First-principles data

Task: estimate the GGA-PBE result for the (001) surface of Y2CdZrO6 in P21/c (11.5 Å film).
Answer: calculated E$_{g}$^dir 2.052 eV

Q: What does GGA-PBE give for Zn$_{4}$BeSe$_{5}$ in I-4m2?
A: The mean atomic volume is 22.3 Å3/atom.

Q: What does PBE+D3 give for ZnLi$_{2}$SiGeO$_{6}$ in P2?
A: The mean atomic volume is 13.7 Å3/atom.

Task: estimate the GGA-PBE result for TiZr$_{4}$C$_{5}$(100) surface in C2/m (9.5 Å film).
Answer: surface energy γ 3.55 J/m2

Task: estimate the GGA-PBEsol result for the (001) surface of NiB in Cmcm (8.9 Å film).
Answer: work function Φ 5.29 eV

Q: What does GGA-PBEsol give for diamond cubic Si(001) surface (21.7 Å film, hydrogen-capped)?
A: The nucleus-to-nucleus film thickness excluding hydrogen atoms is 20.33 Å and the minimum pair distance r$_{min}$ (H atoms omitted) is 2.342 Å.

Task: estimate the GGA-PBEsol result for a substitutional gold dopant in Ta in Im-3m (1 in 32).
Answer: density of electronic states g(E) within roughly 0.4 eV on either side of the Fermi level 1.132 states/eV per atom

Task: estimate the GFN1-xTB (tight binding) result for GaAlPAs in R3m.
Answer: largest normal-mode wavenumber at the simulation cell's Brillouin-zone center 421.2 1/cm

Task: estimate the GGA-PBE result for Al$_{3}$YN$_{4}$(100) surface in C2/m (4.9 Å film).
Answer: ionization potential (IP) 3.48 eV

Task: estimate the optB88-vdW result for yttrium substituting for strontium in Al$_{4}$Sr in I4/mmm (1 in 5).
Answer: density of electronic states g(E) within roughly 0.4 eV on either side of the Fermi level 0.336 states/eV per atom

Task: estimate the WC result for t-HfO$_{2}$(100) surface (3.6 Å film) (remark: doubtful: it includes the strain energy of another functional's geometry).
Answer: surface energy γ 1.09 J/m2

Q: What does GGA-PBEsol give for a two-dimensional structure of Ga$_{2}$TeS (remark: doubtful)?
A: The ionization potential (IP) is 4.78 eV.

Task: estimate the HSE06@PBE result for SiO$_{2}$(010) surface in Cc (8.7 Å film).
Answer: calculated E$_{g}$^dir 3.656 eV
In the lab, bulk SiO2 (P42/mnm) shows an optical gap of 8.75 eV (single crystal, 290 K, optical absorption threshold).

Q: What does PBE+D3(BJ) give for a neutral Hf vacancy (site 3 of 3) in Hf3SSe5 in P3m1 (63-atom cell) (remark: doubtful: the moment doesn't fit the electron count, so bands are partly filled on this k-mesh)?
A: The calculated occupied-unoccupied gap is 0.000 eV.

Task: estimate the PET-OMat-S (machine-learned potential) result for TaTiSi$_{2}$(100) surface in Immm (5.3 Å film).
Answer: surface energy γ 1.91 J/m2

Q: What does PET-MAD-S 1.6 (machine-learned potential) give for WGe$_{2}$ in I4/mmm?
A: The mean atomic volume is 15.0 Å3/atom.

Q: What does GGA-PBEsol give for a two-dimensional structure of PtSnS$_{2}$Se$_{2}$?
A: The ionization potential (IP) is 5.43 eV.

Q: What does HSE give for Bi2SeS2 in Pnma?
A: The calculated band gap is 1.55 eV.

Task: estimate the HSE result for Cd substituting for Li in LiSiNO in Pca21 (1 in 8).
Answer: calculated largest spacing between adjacent energy levels near the Fermi level 3.650 eV, calculated occupied-unoccupied gap 0.621 eV and largest local magnetic moment (spin contribution) 0.101 Bohr magnetons

Task: estimate the r²SCAN result for Ga$_{2}$Ca(10-10) surface in P6$_{3}$/mmc (15.3 Å film).
Answer: surface energy γ 1.48 J/m2

Task: estimate the DFT-LDA result for the (10-10) surface of SiC in P63/mmc (7.4 Å film) (remark: doubtful: it includes the strain energy of another functional's geometry).
Answer: surface energy γ 3.39 J/m2
In experiments on SiC (phase not stated), the mean surface energy is 2.8 J/m² (ceramic).

Q: What does HSE give for tetragonal zircon VBiO$_{4}$?
A: The calculated E$_{g}$^dir is 3.822 eV.

Task: estimate the HSE result for a two-dimensional structure of BiSbSeTe$_{2}$ in R3m (2 layers) (remark: doubtful).
Answer: E$_{vac}$ − E$_{CBM}$ 4.52 eV

Task: estimate the rSCAN result for NbAs$_{2}$(100) surface in C2/m (16.4 Å film).
Answer: work function Φ 4.93 eV